First-principles data

| formula | space group | system | measured | functional | remark | result |
|---|---|---|---|---|---|---|
| ordered InP₀.₅As₀.₅ | Pmn2₁ | +1% uniaxial deformation along [100], cell otherwise fixed | - | SevenNet-0+D3(BJ) (machine-learned potential) | - | strain energy per atom 0.748 meV/atom; tension-positive uniaxial stress 0.909 GPa |
| Bi₂Te₂Se | - | ultrathin sheet, biaxially strained in plane by +2.4% | - | PBEsol | without LO-TO splitting | ω_max(Γ) 151 cm^-1 |
| SnFe₃ | Fm3̄m | - | SnFe3 (P63/mmc): saturation moment per atom = 1.7 μB (single crystal, 2 K, SQUID magnetometry) | PW91 | - | magnetic moment per atom 1.54 μB/atom |
| Mo₂S₂SeTe | P3m1 | -1.5% equibiaxial strain in (0001) | - | PBE+D3(BJ) | without LO-TO splitting | ω_max(Γ) 434 cm^-1 |
| Sn₂Si₃CGe₄ | R3m | - | - | PBEsol | - | ΔEf 0.39 eV/atom |
| Pd | Fm-3m | - | shear modulus = 50 GPa (fcc, 298 K, annealed), Young's modulus = 112 GPa (fcc, 298 K), C11 = 227.1 GPa (single crystal, 300 K), C12 = 176.1 GPa (fcc, 0 K) | PBEsol | - | DOS near EF (about ±0.2 eV) 2.122 states/eV per atom; mean magnitude of the group velocity on the Fermi surface 2.970 10⁵ m/s; G_VRH 53.89 GPa; Young's modulus (Voigt–Reuss–Hill average) 148.7 GPa; elastic constant C11 247.0 GPa; elastic constant C12 184.7 GPa |
| Bi₂S₃ | - | ultrathin sheet | - | PBEsol | - | computed direct gap Eg,dir 1.414 eV |
| O3-CoNaO₂ | R3̄m | - | - | GW (G0W0 from PBEsol) | - | computed direct gap Eg,dir 1.802 eV |
| SnGeC4 | P3m1 | - | - | PBEsol | doubtful: the gap is so narrow that the bands may be crossed or inverted | computed bandgap energy 0.02 eV |
| CrWTaC | P3̄m1 | uniaxial [0001] strain of +2.4% | - | PBEsol | - | DOS near EF (about ±0.2 eV) 0.855 states/eV per atom |
| NbVS₄ | P2/m | - | - | PET-OMat-S (machine-learned potential) | - | G_VRH 52.40 GPa; Young's modulus (Voigt–Reuss–Hill average) 119.4 GPa; energy relative to the Cmmm phase -13.60 meV/atom |
| Fe3C | Pnma | +0.75% biaxial strain in the (100) plane | unstrained Fe3C (Pnma): volume = 9.66 Å³/atom (60 K, diffraction) | PBEsol | - | average volume per atom 9.1 Å3/atom |
| vacancy-ordered double perovskite SnRb₂Cl₆ | - | uniaxial [110] strain of +1.5% | - | r2SCAN | - | strain energy per atom 0.391 meV/atom; tension-positive uniaxial stress 0.275 GPa |
| WMoAl10 | P312 | - | - | PET-OMAD-S (machine-learned potential) | - | bulk elastic modulus 133 GPa |
| YInN2 | I41/amd | - | - | PET-OMat-S+D3(BJ) (machine-learned potential) | - | G_VRH 96.91 GPa; Young's modulus (Voigt–Reuss–Hill average) 242.8 GPa; elastic constant C11 270.3 GPa; elastic constant C12 80.65 GPa; elastic constant C13 118.5 GPa; elastic constant C33 309.6 GPa |
| ZrMoN2 | R-3m | +4.5% uniaxial strain along [1-100] | - | r2SCAN | - | DOS near EF (about ±0.2 eV) 0.607 states/eV per atom; mean magnitude of the group velocity on the Fermi surface 3.689 10⁵ m/s |
| ordered Ga₀.₂Al₀.₈Sb | Imm2 | uniaxial [010] strain of +1% | - | PBEsol | - | me* 0.17 mₑ |
| AgKO | I4/mmm | - | - | PBEsol | - | me* 0.54 mₑ |
| PHF2 | P212121 | - | - | HSE06@PBE | - | computed direct gap Eg,dir 4.270 eV |
| C15b Ni₅Hf | - | uniaxial [110] strain of +3% | - | SevenNet-0 (machine-learned potential) | - | average volume per atom 12.5 Å3/atom |
| Ni₂PtFe | R3̄m | - | - | SevenNet-0 (machine-learned potential) | without LO-TO splitting | ω_max(Γ) 311 cm^-1 |
| AlN | - | [0001]–[11̄00] shear strain: +3.6% | - | PBE | - | nearest-neighbor distance averaged over all atoms 1.896 Å; distance from nitrogen to the closest atom in its first coordination shell 1.894 Å; maximum distance from N to its first-shell neighbors 1.914 Å |
| WCuPb₂O₆ | I4/m | uniaxial [001] strain of +3% | - | PBEsol | - | average transverse strain -0.777 % |
| Ga2Al3P3As2 | R3m | - | - | PET-OMat-S (machine-learned potential) | - | average volume per atom 21.9 Å3/atom |